C6H2Cl2INO2 (Pnma): calculated and measured properties

Volume
- measured: 15.52 Å³/atom (90 K, diffraction)
- calculated, r²SCAN+rVV10: 15.1 Å³/atom